{"formula": "LaRbSe2", "sg": "R-3m", "xc": "DFT-PBEsol", "cell parameter a [angstrom]": 4.411, "unit cell dimension c [angstrom]": 23.52, "D_calc [g/cc]": 4.806, "mean nearest-neighbour distance [angstrom]": 3.115, "experiment": "a = 4.431, c = 23.71 Å (153 K, X-ray diffraction)"}
{"formula": "AgTiZr2", "sg": "P4/mmm", "xc": "PET-MAD-S 1.6 (machine-learned potential)", "remark": "doubtful: it relaxed to a cell whose proportions differ from the given one's by over 8%", "formation energy from the elements [eV/atom]": -0.01}